hybrid DFT (HSE06) gives a sheet of Hf$_{2}$S$_{3}$Se an electron affinity of 4.83 eV.

ωB97X gives YLaNa$_{2}$Se$_{4}$ (P2/m, no. 10) a computed width of the largest electronic gap close to E$_{F}$ of 7.374 eV and a computed E$_{LUMO}$ − E$_{HOMO}$ of 7.374 eV.

DFT (r2SCAN) predicts that fluorine at the nitrogen position in w-BN (1/36 substitution) has a substitution energy E$_{sub}$ of 7.02 eV.

DFT (r2SCAN) predicts that the ScSb(11$\bar{2}$0) surface (P6$_{3}$/mmc, no. 194) (8.2 Å thick film) (remark: doubtful: the gap is so narrow that the bands may be crossed or inverted) has a computed minimum direct energy gap of 0.425 eV.

r2SCAN+D4 gives cesium at the barium position in GaZnBa (P6$_{3}$/mmc, no. 194) (1/8 substitution) an electronic density of states near the Fermi level (within about 0.4 eV) of 0.778 states/eV per atom.

HSEsol predicts that Zn$_{3}$Zr$_{16}$Hf$_{2}$N$_{3}$ (P$\bar{1}$, no. 2) (two widely spaced dopants) (remark: doubtful: it includes the strain energy of another functional's geometry) has a pair interaction energy E$_{int}$ (negative values indicate attraction) of 0.002 eV.

hybrid DFT (HSE06) predicts that nickel at the zinc position in ZnAu$_{3}$Y$_{4}$ (P4/mmm, no. 123) (1/4 substitution) has a substitution energy E$_{sub}$ of 0.32 eV.

DFT (r2SCAN) gives a (001) film of Ni$_{2}$Co$_{6}$Fe (thickness t ≈ 10 Å (ordered-cell indices), Pd substitution at the outermost Co sites) a computed band-gap energy of 0.00 eV.

r2SCAN+rVV10 gives Sn$_{4}$NiIr (P4/mmm, no. 123) an electronic density of states near the Fermi level (within about 0.2 eV) of 0.280 states/eV per atom.

PET-OMat-S (machine-learned potential) predicts that hafnium at the vanadium position (site 2 of 2) in MoWV$_{2}$Si$_{8}$ (P2/m, no. 10) (1/4 substitution) has a substitution energy E$_{sub}$ of 0.79 eV.

MACE-MPA-0 (machine-learned potential) predicts that Sn substituting for As (9-fold site) in CaRh6As4 (P-6m2) (1 in 12) has a substitution energy E$_{sub}$ of 0.38 eV.

Experiment gives undoped SnSrO3 (perovskite, Pnma) an optical gap of 4.06 eV. hybrid DFT (HSE06) predicts that a neutral vacancy on the strontium sublattice in SnSrO$_{3}$ (P2$_{1}$/m, no. 11) (supercell size: 30 atoms) has a computed width of the largest electronic gap close to E$_{F}$ of 1.971 eV, a computed E$_{LUMO}$ − E$_{HOMO}$ of 0.932 eV, a total spin moment m$_{s}$ of the cell of 2 Bohr magnetons and a maximum site-projected spin moment of 0.742 Bohr magnetons.

DFT (PBEsol) gives a neutral V vacancy in a sheet of MgV2O2F8 (26-atom cell) a computed width of the largest electronic gap close to E$_{F}$ of 1.400 eV and a computed E$_{LUMO}$ − E$_{HOMO}$ of 0.205 eV.

DFT (r2SCAN) predicts that the TiTl$_{2}$LiCl$_{6}$(10$\bar{1}$0) surface (R$\bar{3}$, no. 148) (4.0 Å thick film) has a magnetic moment of 0.10 μ_B/atom.

DFT (PBEsol) gives the neutral titanium self-interstitial in Ni$_{2}$TiHfGe$_{4}$ (P4mm, no. 99) (relative to the pure elements, supercell of 32 atoms) an E$_{form}$ of 1.42 eV.

DFT (r2SCAN) gives a neutral Nb vacancy (next to 4 Mo and 4 Nb) in Nb3Mo (P4/mmm) (32-atom cell) an average outward displacement of the defect's nearest neighbors of -0.091 Å and a displacement d$_{max}$ of the most displaced host atom of 0.153 Å.

DFT (LDA) gives the CdBeO$_{2}$(110) surface (I$\bar{4}$2d, no. 122) (9.8 Å thick film) (remark: doubtful: it includes the strain energy of another functional's geometry) a specific surface energy of 1.52 J/m2.

DFT (r2SCAN) predicts that the (110) surface of Bi3SbS6 (Cmc21) (8.5 Å film) has a specific surface energy of 0.18 J/m2.

PET-MAD-S 1.6 (machine-learned potential) gives W$_{5}$As$_{4}$ (I4/m, no. 87) (remark: without LO-TO splitting) a highest Γ-point phonon frequency of 301 1/cm.

hybrid DFT (HSE06) predicts that Cu substituting for Cd (site 3 of 3) in Cd3Hg2Se5 (R3m) (16.7% Cu) has a computed E$_{LUMO}$ − E$_{HOMO}$ of 0.000 eV.

SCAN predicts that Cs2MgSn (Cmcm) has a computed band-gap energy of 0.49 eV.

Experiment gives SnCdCu2Se4 (I-42m) a volume of 24.26 Å³/atom (diffraction). PET-OMat-S (machine-learned potential) predicts that SnCdCu$_{2}$Se$_{4}$ (Fmm2, no. 42) has an average volume per atom of 25.3 Å³ per atom.

BEEF-vdW predicts that RuNaRb$_{2}$F$_{6}$ (Fm$\bar{3}$m, no. 225) has an electronic density of states near the Fermi level (within about 0.2 eV) of 0.805 states/eV per atom, a spin polarization near the Fermi level of -100 % and a maximum site-projected spin moment of 0.823 Bohr magnetons.

DFT (r2SCAN) predicts that scandium at the copper position in triclinic WCuO$_{4}$ (P$\bar{1}$, no. 2) (1/4 substitution) (remark: not the ground state) has a total spin moment m$_{s}$ of the cell of 2 Bohr magnetons and a maximum site-projected spin moment of 0.538 Bohr magnetons.

v2-sregTM predicts that the Ti$_{4}$C$_{2}$AsP(11$\bar{2}$0) surface (P$\bar{6}$m2, no. 187) (6.3 Å thick film) has a WF of 4.10 eV.

hybrid DFT (HSE06) gives the ZrHf$_{3}$C$_{4}$(110) surface (P4/mmm, no. 123) (9.2 Å thick film) a WF of 4.09 eV.

DFT (PBEsol) predicts that InMnHfS$_{3}$ (Cmcm, no. 63) (remark: not the ground state) has an electronic density of states near the Fermi level (within about 0.4 eV) of 0.445 states/eV per atom, a spin polarization near the Fermi level of -48.71 % and a maximum site-projected spin moment of 3.164 Bohr magnetons.

hybrid DFT (HSE06) gives Eu2NiCuAl4 (Pm) a magnetic moment of 1.83 μ_B/atom.

DFT (PBEsol) gives the Hf$_{2}$N(010) surface (Pnnm, no. 58) (8.2 Å thick film) an electronic density of states near the Fermi level (within about 0.2 eV) of 0.899 states/eV per atom.

DFT (LDA) gives Ca$_{2}$GeTe$_{3}$ (Immm, no. 71) a bulk modulus B$_{0}$ of 48 GPa.

r2SCAN-L predicts that the VP$_{4}$(001) surface (C2/m, no. 12) (19.5 Å thick film) has an electronic density of states near the Fermi level (within about 0.2 eV) of 0.386 states/eV per atom.

HSE06+D3(BJ) predicts that MoNb$_{2}$S$_{5}$Se (Cm, no. 8) has an average volume per atom of 17.7 Å³ per atom.